Computed values

GGA-PBEsol gives NbP (space group I41md) a volume of 16 Å3/atom.
PET-OMat-S (machine-learned potential) predicts that In2GaAsP2 (space group Cc, no. 9) has a volume of 25 Å3/atom.
GGA-PBE predicts that Sb4SeTe5 (space group C2/m) has a volume of 33 Å3/atom.
MACE-MPA-0 (machine-learned potential) gives beta-magnesium diphosphate a volume of 11 Å3/atom. As measured, it has a volume of 10.69 Å³/atom (diffraction).
GGA-PBE predicts that K2NiF4-type Sr2CrO4 has a volume of 13 Å3/atom. When Sr2CrO4 (Pna21) is measured, the volume is 14.80 Å³/atom (diffraction).
r²SCAN gives NaMgF3 (space group Cmcm) a volume of 11 Å3/atom. When NaMgF3 (Pnma) is measured, the volume is 11.16 Å³/atom (100 K, diffraction).
SevenNet-l3i5 (machine-learned potential) predicts that ilmenite-type magnesium metasilicate has a volume of 9 Å3/atom. Experimentally, it has a volume of 8.75 Å³/atom (diffraction).
r²SCAN gives In2GaAs3 (space group Cm) a volume of 26 Å3/atom.
GGA-PBE gives antiperovskite Ca3NBi a volume of 24 Å3/atom. Measurements on Ca3NBi (Pm-3m) find a volume of 23.36 Å³/atom (diffraction).
r²SCAN gives PtNiSi2 (space group Pmc21, no. 26) a volume of 13 Å3/atom.
rev-vdW-DF2 gives FePTe3 (space group C2/m, no. 12) a volume of 24 Å3/atom.
MACE-MPA-0 (machine-learned potential) predicts that Pd4Ni2Sn2Ge (space group Pm, no. 6) has a volume of 16 Å3/atom.
MACE-MPA-0 (machine-learned potential) predicts that ZnSiSe3 (space group R3c, no. 161) has a volume of 21 Å3/atom.
GGA-PBE predicts that TiTa2MoSi8 (space group Pmm2, no. 25) has a volume of 15 Å3/atom.
GGA-PBEsol gives TiZrSn2S8 (space group C2/m, no. 12) a volume of 22 Å3/atom.
r²SCAN gives Ga4Al2As3P3 (space group P1, no. 1) a volume of 22 Å3/atom.
PET-OMat-S (machine-learned potential) gives In (indium metal) (space group I-43d, no. 220) a volume of 28 Å3/atom. As measured, In (I4/mmm) has a volume of 25.49 Å³/atom (diffraction).
GGA-PBEsol predicts that La2Pd4CdPb (space group P-3m1) has a volume of 22 Å3/atom.
PBE+D3(BJ) gives MnC2O6 (space group P21/c, no. 14) a volume of 14 Å3/atom. In experiments on MnC2O6 (C2/c), the volume is 14.68 Å³/atom (diffraction).
GGA-PBEsol gives Mg3ZnO4 (space group R-3m, no. 166) a volume of 9 Å3/atom.
PET-OMAD-S (machine-learned potential) gives SnSiGe2 (space group Cm, no. 8) a volume of 25 Å3/atom.
GGA-PBE predicts that PdTe2 (palladium ditelluride) (space group Pa-3, no. 205) has a volume of 25 Å3/atom. In the lab, PdTe2 (P-3m1) shows a volume of 23.90 Å³/atom (113 K, diffraction).
PBE+D3(BJ) predicts that Mg4SO3 (space group Pm-3m) has a volume of 12 Å3/atom.
r²SCAN predicts that GeBiSbTe4 (space group P2, no. 3) has a volume of 34 Å3/atom.
MACE-MPA-0 (machine-learned potential) gives BaCaAl8 (space group Cmmm, no. 65) a volume of 22 Å3/atom.
PET-OMat-S (machine-learned potential) gives YHg (space group Pm-3m) a volume of 26 Å3/atom. Measurements on it find a volume of 24.92 Å³/atom (diffraction).
GGA-PBEsol predicts that SnGe3 (space group R3m) has a volume of 26 Å3/atom.
GGA-PBE predicts that Li2CaAg3 (space group P-3m1) has a volume of 20 Å3/atom.
GGA-PBEsol gives AgAsO2 (space group C2) a volume of 16 Å3/atom.
PET-MAD-S 1.6 (machine-learned potential) predicts that HfTa4C5 (tetratantalum hafnium pentacarbide) (space group C2/m, no. 12) has a volume of 11 Å3/atom.
MACE-MPA-0 (machine-learned potential) gives In3AlO6 (space group Cm, no. 8) a volume of 13 Å3/atom.
GGA-PBEsol predicts that ScTaGa2As2 (space group F222, no. 22) has a volume of 17 Å3/atom.